Calculated properties

crystal  symmetry  case  theory  remark  result  observed
hafnium germanate  I-4m2  -  DFT-PBEsol  -  energy of formation -2.6 eV per atom  -
YLuAl2O6  I-42m  -  PBE0@PBE  -  calculated smallest direct gap 6.402 eV  -
3R-tungsten disulfide  -  -  GW (G₀W₀@PBE)  -  calculated smallest direct gap 2.406 eV  smallest direct gap = 2.06 eV (3R, 77 K, A exciton transition energy, exciton binding not added)
ordered Cd0.5Zn0.5WO4  P2  ε_biax = +1.5% in the (100) plane  DFT-PBEsol  -  longest distance from O to its first shell of neighbours 2.423 Å; strain normal to the (100) plane -1.559 %  -
SnSiN2O  Cc  -  HSEsol  -  calculated band gap 3.6 eV  -
tin monoxide  Pmn21  under +1.5% shear between [001] and [100]  PBE+D3(BJ)  -  static permittivity 15  unstrained SnO (tP4, P4/nmm): static permittivity = 9.72
RbBr  Pm-3m  +4.5% shear strain between [001] and [110]  WC  -  calculated band gap 4.3 eV  unstrained RbBr (rocksalt, Fm-3m): band gap = 7.4 eV
HfSTe  -  nanosheet, -1.2% equibiaxial in-plane strain  DFT-PBE  -  calculated band gap 0.0 eV  -
titanium monosilicide  F-43m  -  DFT-PBEsol  -  density 2.695 g/cm³; mean distance to the nearest neighbour 2.477 Å; lattice constant a 5.721 Å; shortest distance from Ti to another atom 2.477 Å  TiSi (orthorhombic, Pnma): density = 4.32 g/cm³ (theoretical density)
YScAlN3  I4mm  at 9 GPa  DFT-PBE  -  calculated smallest direct gap 0.453 eV  -
fluorite-type magnesium fluoride  -  -  DFT-PBE  without LO-TO splitting  top optical phonon 385 cm⁻¹  MgF2 (rutile, P42/mnm): highest zone-centre phonon = 511.2 cm⁻¹ (single crystal, 300 K, Raman spectroscopy)
ordered Sc0.5In0.5N  R-3m  ε_biax = -1% in the (0001) plane  r2SCANh  -  calculated band gap 2.9 eV  -
CuNiTe2  R-3m  -  DFT-PBEsol  -  energy of formation -0.1 eV per atom  -
LuIn3O6  R3  -  DFT-PBE  -  volume 13 Å³ per atom  -
Nb2CSi  Pmmn  at 12 GPa  DFT-PBE  -  longest distance from Nb to its first shell of neighbours 2.345 Å; change in volume -5.575 %  -
AsSbSeTe2  R3m  -  r2SCAN+rVV10  -  volume 29 Å³ per atom  -